{"compound": "SnTe", "space_group": "#63", "method": "r²SCAN+rVV10", "remark": "doubtful: the gap is so narrow that the bands may be crossed or inverted", "theoretical minimum direct band gap [eV]": 0.710, "experimental value": "SnTe (Fm-3m): band gap = 0.2 eV"}
{"compound": "InGaAlP₃", "space_group": "#156", "system": "with the lattice vectors of InGaAlAs₃", "method": "DFT (LDA)", "theoretical minimum direct band gap [eV]": 0.550}
{"compound": "Ag₂ClBr", "space_group": "#129", "method": "revPBE", "theoretical minimum direct band gap [eV]": 2.150}
{"compound": "Cd₅S₃Se₂", "space_group": "#160", "method": "DFT-r2SCAN", "theoretical minimum direct band gap [eV]": 1.157}
{"compound": "WS₂", "space_group": "#194", "system": "under biaxial strain of -3% in the (0001) plane", "method": "GW (G₀W₀@PBE)", "theoretical minimum direct band gap [eV]": 2.709, "experimental value": "unstrained WS2 (P63/mmc): smallest direct gap = 2.0 eV (300 K, A exciton transition energy, exciton binding not added)"}
{"compound": "CdMgBr₂I₂", "space_group": "#25", "method": "DFT (LDA)", "theoretical minimum direct band gap [eV]": 2.200}
{"compound": "HfZrO₄", "space_group": "#11", "system": "under biaxial strain of +1% in the (001) plane", "method": "DFT-PBEsol", "theoretical minimum direct band gap [eV]": 4.282}
{"compound": "PbS", "system": "sheet", "method": "DFT-HSE06", "theoretical minimum direct band gap [eV]": 2.179}
{"compound": "WS₃", "space_group": "#130", "method": "DFT-r2SCAN", "theoretical minimum direct band gap [eV]": 1.000}
{"compound": "Pb2ZrHfO6", "space_group": "P4mm", "system": "+1% biaxial strain in the (001) plane", "method": "DFT-PBE", "theoretical minimum direct band gap [eV]": 2.578}
{"compound": "Cd₂HgTe₃", "space_group": "#119", "method": "PBE+D3(BJ)", "theoretical minimum direct band gap [eV]": 0.199}
{"compound": "SrPbSn₂O₆", "space_group": "#121", "method": "SCAN", "theoretical minimum direct band gap [eV]": 2.143}